Computed values

Task: estimate the PBE result for CuPt-ordered Ga2PAs (R3m) (+2.25% biaxial strain in the (0001) plane, other dimensions held).
Answer: lowest ω_opt(Γ) (< 0 if imaginary) 70.70 cm-1

Q: What does PBEsol give for TiCo2Ni (P4/mmm, tetragonal)?
A: The cell volume per atom is 11.1 A^3/atom.

Q: What does SevenNet-0 (machine-learned potential) give for VNiGeSi (Pm) (remark: without LO-TO splitting)?
A: The ω_max(Γ) is 396 cm-1.

Task: estimate the PBE result for CuTaO3 (Cmcm) (remark: without LO-TO splitting).
Answer: ω_max(Γ) 808 cm-1

Q: What does rigid-ion Morse (force field) give for BaSrZr2O6 (R3m, rhombohedral) (remark: doubtful)?
A: The aggregate compressional wave velocity V_P is 7.447 km/s, the S-wave velocity of the polycrystalline material is 4.233 km/s and the θ_D from elastic constants is 573.4 K.

Q: What does r2SCAN give for a sheet of ZrSnSe4 (+2% uniaxial strain in its plane, at right angles to a shortest lattice vector)?
A: The electron work function is 6.08 eV.

Q: What does optB88-vdW give for MoSTe (R3m)?
A: The computed energy band gap is 0.44 eV.

Task: estimate the PBE result for NbTeF2 (P4/mmm, tetragonal) (remark: doubtful: it includes the strain energy of another functional's geometry).
Answer: E_form -1.78 eV/atom

Q: What does SCAN give for CsCl-type TiCo (-0.75% uniaxial strain along [111]) (remark: doubtful)?
A: The density of states within about 0.2 eV of the Fermi energy is 1.431 states/eV per atom and the average v_F is 3.056 10⁵ m/s.

Q: What does r2SCAN give for Ba2TiSi2O8 (P4bm, tetragonal) (+4.5% biaxial strain in the (001) plane)?
A: The lattice strain perpendicular to the (001) planes is -4.452 %.

Q: What does PBE give for PbSn4Se5 (I4/mmm, tetragonal) (+2.4% biaxial strain in the (001) plane, other dimensions held) (remark: doubtful)?
A: The energy difference ΔE with respect to the unstrained lattice is 12.28 meV atom⁻¹.

Q: What does PET-OMAD-S (machine-learned potential) give for Nb3AsP2 (Cm, monoclinic) (+0.75% biaxial strain in the (001) plane)?
A: The energy difference ΔE with respect to the unstrained lattice is 1.398 meV atom⁻¹ and the avg. in-plane stress (+ = tension) is 1.881 GPa.

Q: What does PBE give for ordered In0.5Al1.5O3 (Cm, monoclinic) (+1% biaxial strain in the (001) plane)?
A: The computed min. direct gap is 3.183 eV.

Task: estimate the HSE06 result for ordered Sn0.25Si0.75 (P-4m2, tetragonal).
Answer: computed energy band gap 0.71 eV

Task: estimate the PBE result for Nb2AlC MAX phase (P63/mmc) (-3% biaxial strain in the (11-20) plane).
Answer: unit-cell parameter a 3.065 Å, cell parameter along the c axis 13.52 Å, crystallographic density D_x 6.615 g/cm3, average nearest-neighbor distance 2.309 Å, d_min(Al–first shell) 2.801 Å and distance from aluminum to the furthest atom in its first coordination sphere 3.190 Å
When unstrained Nb2AlC (P63/mmc) is measured, a = 3.107, c = 13.888 Å (polycrystal, aluminium-poor samples) and the density is 6.34 g/cm³ (polycrystal).

Task: estimate the optB88-vdW result for Ba2LaAg3O7 (Pmmm) (on the lattice of Ba2LaCu3O7).
Answer: computed energy band gap 0.00 eV

Q: What does HSE06 give for a sheet of BiCl3 (bismuth(III) chloride)?
A: The electron affinity χ is 4.30 eV.

Task: estimate the PBE result for a sheet of InSe (indium(II) selenide) (remark: without LO-TO splitting).
Answer: ω_max(Γ) 221 cm-1

Q: What does optB88-vdW give for a sheet of PbSe (lead monoselenide) (+4.8% biaxial strain in its plane) (remark: without LO-TO splitting)?
A: The ω_max(Γ) is 177 cm-1.

Task: estimate the LDA result for spinel cadmium dichromium tetraoxide (spins ferromagnetic).
Answer: magnetization M 0.86 μB/atom

Q: What does Tersoff (force field) give for ordered Si0.5Ge0.5 (Imm2, orthorhombic) (+2% biaxial strain in the (001) plane)?
A: The energy difference ΔE with respect to the unstrained lattice is 9.475 meV atom⁻¹ and the avg. in-plane stress (+ = tension) is 3.480 GPa.

Task: estimate the rSCAN result for LaBiSc2O6 (P4/mmm, tetragonal).
Answer: computed energy band gap 2.04 eV

Task: estimate the PBEsol result for BaSc2SnO6 (R32, rhombohedral).
Answer: computed energy band gap 1.21 eV

Task: estimate the PBEsol result for Ba2FeNbO6 (P4/mmm) (+1.5% biaxial strain in the (001) plane).
Answer: lattice strain perpendicular to the (001) planes -1.452 %

Task: estimate the HSE06@PBE result for Ge4SSeTe2 (Pm, monoclinic) (at 1.5 GPa).
Answer: computed energy band gap 0.52 eV

Q: What does PBEsol give for cubic strontium titanium trioxide (Pm-3m, cubic) (+4.5% biaxial strain in the (001) plane)?
A: The energy difference ΔE with respect to the unstrained lattice is 49.68 meV atom⁻¹ and the avg. in-plane stress (+ = tension) is 13.95 GPa.

Task: estimate the PET-OMAD-S+D3(BJ) (machine-learned potential) result for beta-gallium mononitride.
Answer: E_form -0.68 eV/atom
In experiments on GaN (P63mc), the formation enthalpy is -160 kJ/mol (298 K, thermochemical tables).

Task: estimate the HSE06@PBE result for a sheet of BiSbSeTe2.
Answer: computed energy band gap 1.39 eV

Q: What does PBE give for PtRh3CuAl3 (P4mm, tetragonal)?
A: The cell volume per atom is 13.6 A^3/atom.

Q: What does r2SCANh give for wolframite-type ScTaO4 (P2/c) (+1.6% biaxial strain in the (100) plane)?
A: The computed min. direct gap is 5.412 eV.

Q: What does MACE-MPA-0 (machine-learned potential) give for Y3Al2GaO9 (P-3m1, trigonal)?
A: The lowest ω_opt(Γ) (< 0 if imaginary) is -228.3 cm-1.

Task: estimate the rigid-ion Morse (force field) result for Mg3Mn4O7 (Immm, orthorhombic) (-3.6% biaxial strain in the (100) plane).
Answer: cell volume per atom 9.9 A^3/atom